cesium sodium osmium oxide CsNaOsO<sub>4</sub> in I-4 by r2SCAN meta-GGA => calculated energy band gap 1.43 eV
magnesium germanium nitride in I-42d by r2SCAN+D3(BJ) => calculated energy band gap 3.16 eV; vs measured: MgGeN2 (Pna21): band gap = 4.28 eV (film, optical transmittance)
Al4P3Sb in R3m by r2SCAN-L => calculated energy band gap 0.36 eV
intermetallic Ta<sub>2</sub>W<sub>4</sub>Mo in R-3m, under uniaxial strain of +1.6% in the [0001] direction by r2SCAN meta-GGA => calculated energy band gap 0.00 eV
indium aluminum gallium selenide In<sub>2</sub>AlGaSe<sub>6</sub> in P1, under 6 GPa pressure by r2SCANh => calculated energy band gap 2.09 eV
LaTi2PdRh in Fmm2 by DFT (PBEsol) (remark: doubtful: it relaxed to a cell whose proportions differ from the given one's by over 8%) => calculated energy band gap 0.00 eV
D022 VPd3 in I4/mmm, +2% biaxial strain in the (001) plane by DFT (PBEsol) => calculated energy band gap 0.00 eV
chalcopyrite AgGaS2 in I-42d by r2SCAN+D3(BJ) => calculated energy band gap 1.62 eV; vs measured: band gap = 2.58 eV
strontium magnesium zinc hydride SrMgZn<sub>2</sub>H<sub>8</sub> in Cmmm by GLLB-SC => calculated energy band gap 2.46 eV
potassium yttrium bismuth sulfide K<sub>2</sub>YBiS<sub>4</sub> in P2/m, under uniaxial strain of +2.25% in the [100] direction by HISS+SOC => calculated energy band gap 2.52 eV
BAl3N3P in Amm2 by HSE06 hybrid DFT => calculated energy band gap 1.72 eV
Pb<sub>2</sub>CdSSe<sub>2</sub> in I4mm by HSE06 hybrid DFT => calculated energy band gap 0.44 eV
intermetallic PdAl in Pmmn, fixed NiAl cell by HSE06 hybrid DFT => calculated energy band gap 0.00 eV
antimony tritelluride in C2/m by HSE06+D3(BJ) => calculated energy band gap 0.46 eV; vs measured: Sb2Te3 (phase not stated): band gap = 0.3 eV (approximate value, p-type)
yttrium silver lead sulfide YAgPb<sub>2</sub>S<sub>4</sub> in P2/m, fixed YAgSn<sub>2</sub>S<sub>4</sub> cell by r2SCAN meta-GGA => calculated energy band gap 1.23 eV
intermetallic Nb<sub>3</sub>Mo<sub>3</sub>IrAl in R3 by HSE06 hybrid DFT => calculated energy band gap 0.00 eV